Computed values

fcc Ca (Fm-3m) by WC → density of states within about 0.2 eV of the Fermi energy 1.296 states/eV per atom, Fermi velocity averaged over the Fermi surface 3.709 10⁵ m/s
InGa₂Sb₃As₂P₄ (P1) by PBEsol → density of states within about 0.4 eV of the Fermi energy 0.189 states/eV per atom
Pb₂HfTiO₆ (I4mm) by r2SCAN → atomic volume 13.4 Å^3/atom
HfWO₅ (Pmn2₁) by PBE → mass density 7.196 g/cm^3, average nearest-neighbor distance ⟨dNN⟩ 1.899 Å, length of lattice vector a 3.851 Å, unit-cell parameter b 3.958 Å, c lattice constant 13.39 Å, d_avg (Hf site to first-shell neighbours) 1.990 Å
Cs₅RbBr₆ (P2/m), -2.4% uniaxial strain along [100] by PW91 → electron effective mass m* 0.33 m_0
TaNbC₂ (Pmm2), on the lattice of TaNbN2 by PBE → density of states within about 0.2 eV of the Fermi energy 0.711 states/eV per atom, Fermi velocity averaged over the Fermi surface 3.975 10⁵ m/s
Sr₃LaTaAl₃O₁₂ (Amm2), -1.6% uniaxial strain along [100] by PBEsol → atomic volume 11.3 Å^3/atom
ScAlN2 (P3m1), on the lattice of InAlN2 by SevenNet-0 (machine-learned potential) → compression modulus 126 GPa
RbBr₂I (P4/mmm) by PBEsol (remark: doubtful) → electron effective mass m* 0.15 m_0
H₄CaMgO₄ (C2/m) by PBE+D3(BJ) → average distance from the Ca site to its 6 nearest neighbors 2.326 Å
B₂NP (P-6m2) by rVV10 → wavenumber of the lowest-lying optical phonon at the Brillouin zone centre (negative if imaginary) -193.0 cm^-1
PbZrO3 (Amm2), at 3 GPa by PBEsol → wavenumber of the lowest-lying optical phonon at the Brillouin zone centre (negative if imaginary) -69.93 cm^-1
wurtzite ZnO, +1.5% uniaxial strain along [11-20], other dimensions held by Tersoff (force field) (remark: without LO-TO splitting) → highest phonon wavenumber at q = 0 (without LO–TO splitting) 666 cm^-1; vs measured: unstrained ZnO (P63mc): highest zone-centre phonon 551.7 cm⁻¹ (single crystal, 10 K, inelastic neutron scattering)
Ga2TeSe, sheet, +2% uniaxial strain in its plane, at right angles to a shortest lattice vector by r2SCAN (remark: doubtful) → ionisation energy 5.78 eV
gamma-CuTi-type TiAg, -1.5% uniaxial strain along [100] by EAM (force field) → energy difference ΔE with respect to the unstrained lattice 1.179 meV per atom, applied uniaxial stress (σ > 0 for tension) -1.462 GPa
PtCoNi₂B₂ (Fmm2) by PBEsol → net magnetization 0.15 μ_B/atom